Simulation summary

Task: estimate the r2SCAN result for scandium cobalt boride (ScCoB2) (Pnma, #62).
Answer: atomic volume 10.0 Å³/atom

Task: estimate the HSE06 result for thallium silver cadmium selenide (TlAgCdSe2) (I-4m2, #119).
Answer: computed direct gap E_g^dir 1.57 eV

When Tl2SeO4 (Pnma) is measured, the volume is 18.91 Å³/atom (diffraction).
Task: estimate the r²SCAN+rVV10 result for thallium selenate (Tl2SeO4) (Pnma, #62).
Answer: atomic volume 18.1 Å³/atom

Q: What does r2SCAN give for TmPt2Al (Fm-3m)?
A: The density ρ is 14.05 g/cm^3, the energy relative to competing phases is 192 meV per atom and the DOS(E_F) is 0.42 per eV per atom.

Q: What does r²SCAN+rVV10 give for MgTaO2N (Cc)?
A: The computed energy gap is 3.11 eV.

Q: What does r2SCAN give for CsClF (I4/mmm, #139)?
A: The ε(0) is 9.3.

Q: What does a calculation of effective masses (r²SCAN on HSE06's structure, without spin-orbit coupling) give for CaB2C4 (Amm2, #38)?
A: The mean hole effective mass m_h* is 0.31 m0, the electron effective mass for density of states calculations is 0.13 m0, the minimum directional electron effective mass is 0.06 m0, the maximum directional electron effective mass is 0.36 m0, the vertical energy gap from the conduction band edge to the next band up is 1.75 eV and the m*_DOS,h is 0.59 m0.

Task: estimate the r²SCAN+rVV10 result for Ba3CaOCl6 (P6_3mc, #186).
Answer: maximum thickness-extensional electromechanical coupling k_t² 2.7 %, piezoelectric charge coefficient d_33 along the direction of its maximum 10.9 pC/N, maximum longitudinal piezoelectric stress coefficient 0.29 C m⁻², highest e31,f of a substrate-clamped film 0.21 C m⁻², piezoelectric voltage coefficient g_33 along the direction of its maximum 156.6 mV m/N and largest ratio of the squared effective piezoelectric coefficient e31,f to the absolute permittivity 0.6 GPa